Mg2CdO3 in Immm by GGA-PBEsol -> volume 12 Å³/atom
W3VC4 in Pmm2 by BEEF-vdW -> formation energy -0.2 eV/atom
ZnS in No. 180 by SCAN+rVV10 -> formation energy -0.8 eV/atom; vs experiment: ZnS (F-43m): formation enthalpy -206.1 kJ/mol
Ga₂O₃ in No. 148, external pressure of 6 GPa by B1WC -> theoretical smallest direct gap 4.838 eV; vs experiment: Ga2O3 (β, C2/m) at ambient pressure: smallest direct gap 4.9 eV (ARPES)
Ba2SrO3 in Immm by r2SCAN+D3(BJ)-ATM -> mean electronic relative permittivity 3.793, long-wavelength refractive index (mean over directions) 1.948
Hf₂FeCoAl₈ in No. 139 by HSE -> volume 15 Å³/atom
Zn₂Al in No. 164 by GGA-PBEsol -> Drude plasma energy (mean over directions) 9.187 eV, Drude plasma energy (in the basal plane) 9.764 eV, Drude plasma energy (along c) 7.907 eV, resistivity times mean free path, ρλ (in the basal plane) 7.574 10⁻¹⁶ Ω m²
FrCsPb₂F₆ in No. 225, -0.8% equibiaxial strain in (111) by PET-MAD-S 1.6 (machine-learned potential) -> lowest optical phonon at the zone centre (negative if imaginary) -51.83 cm⁻¹
ordered Cd₀.₇₅Hg₀.₂₅Se in No. 160 by HSE12s -> theoretical smallest direct gap 0.979 eV
ZrIn2Zn in I4/mmm by r²SCAN -> formation energy -0.2 eV/atom
ordered Al₀.₇₅In₀.₂₅Se in No. 221 by HSE -> volume 21 Å³/atom
InAl4Sb4As in Cm by PBEsol+D3(BJ) -> volume 28 Å³/atom
ordered Hg₀.₁₂₅Zn₀.₈₇₅Se in No. 156 by PET-MAD-S 1.6 (machine-learned potential) -> bulk modulus 58 GPa
BaAl₂O₄ in No. 88 by SevenNet-l3i5 (machine-learned potential) -> volume 14 Å³/atom; vs experiment: BaAl2O4 (P6322): volume 14.88 Å³/atom (diffraction)
BaMgAsH in P4/nmm by r²SCAN (remark: without LO-TO splitting) -> highest zone-center phonon frequency 826 cm-1
VW in No. 227 by optPBE-vdW -> density of states within about 0.2 eV of the Fermi level 0.939 states/eV per atom, mean Fermi velocity 4.982 10⁵ m/s